First-principles data

PBEsol+D3(BJ) gives γ-phosphorus(V) nitride (-2.4% biaxial strain in the (001) plane) (remark: doubtful) a hole effective mass mh* harmonically averaged over directions of 1.056 m0. LDA+U predicts that C₂K₂O₆Zn [R-3m] (remark: doubtful) has a hole effective mass mh* harmonically averaged over directions of 1.526 m0. DFT-PBEsol predicts that HfZr₂TiSe₈ (hafnium zirconium titanium selenide) [R3m] (at 2 GPa) has a density of electronic states g(E) within roughly 0.4 eV on either side of the Fermi level of 0.413 states/eV per atom. DFT-PBEsol gives HfZr4N5 [C2/m] a density of electronic states g(E) within roughly 0.2 eV on either side of the Fermi level of 0.323 states/eV per atom. DFT-PBEsol gives Sr2HfMnO6 [P4/mmm] (-3% uniaxial strain along [001]) (remark: not the ground state; doubtful) a density of electronic states g(E) within roughly 0.2 eV on either side of the Fermi level of 0.211 states/eV per atom and a spin polarization near the Fermi level of 95.13 %. DFT (LDA) predicts that In2GaAlO6 [P-6m2] has an electron band mass of 0.25 m0. Experimentally, In0.5Ga0.5N (alloy, wurtzite, P63mc) has a band gap of 1.75 eV (film, 295 K, optical absorption). GW (G0W0@PBEsol) gives InGaN₂ (indium gallium nitride) [P3m1] a computed band gap of 0.74 eV. DFT-PBEsol predicts that Ti₃Ag intermetallic [Pm-3m] has a density of electronic states g(E) within roughly 0.2 eV on either side of the Fermi level of 1.861 states/eV per atom and a mean Fermi speed of 1.621 10⁵ m/s. rev-vdW-DF2 predicts that MoSn2S2Se4 [P-3m1] (at 4.5 GPa) has a relative volume change of -8.934 %. HSEsol predicts that Y₂ScTaO₇ (yttrium scandium tantalum oxide) [Cmmm] has a computed direct band gap of 4.764 eV. DFT-r2SCAN predicts that CN₃V₄ [Pm-3m] (-3.6% uniaxial strain along [001], other dimensions held) has a density of electronic states g(E) within roughly 0.2 eV on either side of the Fermi level of 0.698 states/eV per atom and a uniaxial tensile stress (negative in compression) of -30.84 GPa. non-SCC DFTB (tight binding) gives SiO2 [C2] (-1% uniaxial strain along [010]) an energy relative to the unstrained structure of 0.387 meV per atom and a uniaxial tensile stress (negative in compression) of -0.760 GPa. LAK predicts that a two-dimensional crystal of Ge₃O₉Sb₂ (+1% uniaxial strain in its plane, at right angles to a shortest lattice vector) has an electron affinity χ of 1.85 eV. DFT-PBEsol gives calcium metastannate [R-3] (at 12 GPa) (remark: doubtful) a hole effective mass mh* harmonically averaged over directions of 1.838 m0. HSE06@PBE predicts that AlGa₅N₂P₄ [Cm] (-3% uniaxial strain along [010]) has a computed direct band gap of 0.893 eV. As measured, GaTe0.5Se0.5 (alloy, monoclinic, C2/m) has a band gap of 1.8 eV (nanostructure, photoluminescence). GLLB-SC gives Ga₂SeTe [P-3m1] (+2% biaxial strain in the (0001) plane, other dimensions held) a computed direct band gap of 0.642 eV. DFT-PBE predicts that TaNbAl6 [Cmmm] (-1.5% biaxial strain in the (010) plane) has a density of electronic states g(E) within roughly 0.2 eV on either side of the Fermi level of 0.134 states/eV per atom. PET-OMat-S+D3(BJ) (machine-learned potential) predicts that GaInSeTe [R3m] (-2.4% biaxial strain in the (0001) plane) (remark: without LO-TO splitting) has a highest phonon wavenumber at q = 0 (without LO–TO splitting) of 255 cm⁻¹. DFT-PBEsol predicts that AgCuO [Cmme] (-1% uniaxial strain along [001]) has a computed direct band gap of 0.317 eV. LAK predicts that O₄SiSn [P2₁] has a computed band gap of 3.14 eV. DFT-PBE gives ScGa2AlN4 [P3m1] an average volume per atom of 12.2 A^3/atom. DFT-PBEsol predicts that Mg₄O₈SiSn [P3m1] (+0.5% uniaxial strain along [0001]) has an average transverse strain of -0.134 %. DFT-PBE predicts that La2LuAlO6 [Pm] has an electron band mass of 0.58 m0. SevenNet-l3i5 (machine-learned potential) predicts that FeCoNi₂ intermetallic [R-3m] (remark: without LO-TO splitting) has a highest phonon wavenumber at q = 0 (without LO–TO splitting) of 327 cm⁻¹.